Computed values

| Compound | Space group | System | Theory | Remark | Result | lab value |
|---|---|---|---|---|---|---|
| ZnPt2ScCa | No. 119 | - | HSE06 | - | enthalpy of formation -0.98 eV per atom | - |
| ZrIrIn5 | P4/mmm | - | r²SCAN | - | crystallographic density Dx 9.314 g/cm³; average nearest-neighbor distance ⟨dNN⟩ 2.851 Å; a-axis lattice constant 4.574 Å; c lattice constant 7.307 Å; avg. NN distance at the Ir site (8 neighbors) 2.735 Å | - |
| tetradymite (Te2Bi2S) | R-3m | - | LDA | - | V/N 30.1 Å³/atom | volume 32.48 Å³/atom (diffraction) |
| MnP-type NiSi | Pnma | +4.5% biaxial strain in the (001) plane | r²SCAN | - | distance from silicon to the furthest atom in its first coordination sphere 2.769 Å; out-of-plane strain ε⊥ for the (001) orientation -4.307 % | - |
| AlWO4 | No. 12 | biaxially strained by +1% in the (010) plane | GGA-PBEsol | - | elastic strain energy 3.019 meV atom⁻¹; average in-plane stress (tensile positive) 4.819 GPa | - |
| FeAu7 | Fm-3m | - | HSE06 | not the ground state; without LO-TO splitting | top zone-centre optical mode 153 cm⁻¹ | - |
| ZnTaSi2 | No. 123 | - | PET-OMAD-S (machine-learned potential) | - | V/N 14.4 Å³/atom | - |
| ordered Ga0.75Al0.25P0.5Sb0.5 | No. 156 | +1% uniaxial deformation along [11-20] | optPBE-vdW | - | theoretical Eg 0.00 eV | - |
| ZnAu3 | No. 123 | - | BEEF-vdW | - | V/N 17.6 Å³/atom | ZnAu3 (Cmce): volume 16.26 Å³/atom (diffraction) |
| Ta2Ge3 | No. 139 | - | GGA-PBEsol | - | enthalpy of formation -0.15 eV per atom | - |
| RbBrF2 | R-3m | -1.5% biaxial strain in the (0001) plane | GGA-PBEsol | - | εs 5.3 | - |
| PdMoNbTa | No. 216 | - | MACE-MPA-0 (machine-learned potential) | - | longitudinal sound speed in the polycrystalline material 4.880 km/s; speed of sound (shear waves, polycrystal) 1.946 km/s; elastic-constant Debye temperature TD 257.3 K | - |
| Sc3In3Ga2N8 | P2/m | - | r2SCAN+D3(BJ) | - | mean electronic dielectric constant ε∞ 8.366; orientationally averaged refractive index in the long-wavelength limit 2.892 | - |
| Cd3PbSe4 | Pmmm | - | GGA-PBEsol | - | min. optical phonon freq. at Γ (imag. as negative) 38.75 cm⁻¹ | - |
| Cu2CaSiS4 | No. 121 | - | optB88-vdW | doubtful: it includes the strain energy of another functional's geometry | enthalpy of formation -1.02 eV per atom | - |
| GaPd2Mg6 | No. 164 | - | r²SCAN | - | crystallographic density Dx 4.383 g/cm³; average nearest-neighbor distance ⟨dNN⟩ 2.731 Å; a-axis lattice constant 4.635 Å; c lattice constant 8.722 Å; avg. NN distance at the Ga site (8 neighbors) 2.780 Å | - |
| Janus SnSSe | P3m1 | - | rev-vdW-DF2 | - | V/N 24.7 Å³/atom | - |
| RuHfBaAs2 | No. 119 | - | optB86b-vdW | doubtful: it includes the strain energy of another functional's geometry | enthalpy of formation -0.86 eV per atom | - |
| ordered InGa2As0.5P1.5Bi | No. 5 | - | optB86b-vdW | doubtful: it includes the strain energy of another functional's geometry | enthalpy of formation -0.10 eV per atom | - |
| Al2MgSe4 | No. 121 | - | LDA | - | hole effective mass (harmonic mean over directions) 0.905 m_e | - |
| ordered In0.5Al0.5BN2 | No. 121 | - | GGA-PBEsol | - | εs 13.9 | - |
| Zn3Sr2BaO6 | No. 5 | P = 1.5 GPa | PET-OMAD-S (machine-learned potential) | - | V/N 15.3 Å³/atom | - |
| ordered CaMgSe0.5S1.5 | No. 38 | - | LDA | - | mean electronic dielectric constant ε∞ 5.347; orientationally averaged refractive index in the long-wavelength limit 2.312 | - |
| Li2InGaS4 | I-4 | at 8 GPa | PET-MAD-S 1.6 (machine-learned potential) | - | V/N 18.6 Å³/atom | - |